First-principles data

- Sr₃Al₂Sn₄ (#12): DFT-r2SCAN density of states within about 0.2 eV of the Fermi energy 0.086 states/eV per atom, shear modulus (VRH average) 24.39 GPa, Young's modulus E in the Hill approximation 61.11 GPa, Voigt-Reuss-Hill Poisson ratio ν_VRH 0.253, aggregate compressional wave velocity VP 3.872 km/s, transverse acoustic velocity vT in polycrystalline form 2.227 km/s
- BAl₃N₂P₂ (#156): DFT-r2SCAN density 2.655 g/cm3, mean distance to the closest neighbouring atom 1.924 Å, unit-cell edge length a 3.498 Å, c lattice constant 10.73 Å, mean B-site bond distance (CN = 4) 1.898 Å
- LiGa₆Al (#123), 10 GPa: OFR2 volume 14 Å^3/atom
- GaBN₂ (#160): optB88-vdW electron effective mass m* 0.45 m_0
- In4C2SSe (I-4): M06-SX computed smallest direct gap 1.407 eV, hole effective mass mh* harmonically averaged over directions 0.220 m_0
- MnAl (Pm-3m): DFT-r2SCAN (remark: doubtful) volume 14 Å^3/atom
- ordered InSe₀.₅S₀.₅ (#187), biaxially strained by +1% in the (0001) plane: rev-vdW-DF2 volume 29 Å^3/atom
- ZrNbO4 (R-3m): optB86b-vdW ΔEf -3.1 eV atom⁻¹
- MgCd₅ZnTe₇ (#160), uniaxially strained by +2% along [112̄0], zero transverse strain: DFT-r2SCAN mean distance to the closest neighbouring atom 2.801 Å, minimum first-shell distance around Te 2.662 Å, longest Te–neighbour distance in the first coordination sphere 2.853 Å
- CS14 (R-3m), at 1.5 GPa: PET-OMat-S+D3(BJ) (machine-learned potential) lowest optical phonon frequency at Γ (imaginary shown as negative) -42.00 1/cm
- C₁₀H₆B₂F₄N₄ (#12): evGW0@r2SCAN computed smallest direct gap 7.089 eV
- Sb₄Se₂S₃ (#15): r2SCAN+D3(BJ) (remark: doubtful: two programs disagree under rev-vdW-DF2) electron effective mass m* 0.68 m_0
- LaCrCl₂F₄ (#139), under biaxial strain of +2% in the (001) plane, other dimensions fixed: HSE12s computed band gap 4.7 eV
- Mn₂Rh₃Ge (#194): PET-OMat-S (machine-learned potential) (remark: not the ground state; without LO-TO splitting) maximum zone-center phonon frequency (no LO-TO splitting) 342 1/cm
- C₂H₆Cl₅SeTa (#36), 1 GPa: r2SCAN+D3(BJ) (remark: doubtful) electron effective mass m* 4.10 m_0
- MnIr₂Ga (#225): WC density of states within about 0.2 eV of the Fermi energy 0.647 states/eV per atom, mean carrier speed at the Fermi energy 2.599 10⁵ m/s, spin polarisation of the electronic states near the Fermi level 94.72 %, max. atomic spin moment ms 3.321 Bohr magnetons
- NbS₂ (#166): GFN1-xTB (tight binding) volume 16 Å^3/atom
- SnSi5N8 (Pm): DFT-HSE06 computed band gap 4.6 eV
- BaSmGe₂ (#63): DFT-r2SCAN density of states within about 0.2 eV of the Fermi energy 1.516 states/eV per atom, spin polarisation of the electronic states near the Fermi level 83.68 %, max. atomic spin moment ms 5.655 Bohr magnetons
- MoAu₂ (#63): N12 computed band gap 0.0 eV
- Hf2Mn4Al3 (P-3m1), spins ferromagnetic: MS-B86bl density of states within about 0.4 eV of the Fermi energy 0.557 states/eV per atom, spin polarisation of the electronic states near the Fermi level -74.87 %, max. atomic spin moment ms 1.636 Bohr magnetons
- Ni₃P₂ (#115): PET-OMat-S (machine-learned potential) C44 32.59 GPa, Voigt-Reuss-Hill Poisson ratio ν_VRH 0.410, aggregate compressional wave velocity VP 5.761 km/s, transverse acoustic velocity vT in polycrystalline form 2.248 km/s, Debye temperature ΘD from the average sound velocity 329.2 K
- NdAgIn₃ (#107): DFT-PBEsol density of states within about 0.2 eV of the Fermi energy 1.249 states/eV per atom, spin polarisation of the electronic states near the Fermi level 70.47 %, max. atomic spin moment ms 3.230 Bohr magnetons
- W (Fd-3m): DFT-HSE06 computed band gap 0.0 eV [measured: W (Im-3m): band gap 0 eV (a metal, no gap)]